Crystal  Space group  Theory  Remark  Lattice constant a [Å]  Lattice constant c [Å]  lab value
hexagonal Fe2BP3O12  No. 176  PBE+D3  D3 may have made this false  8.064  7.479  a = 8.031, c = 7.409 Å (293 K, diffraction)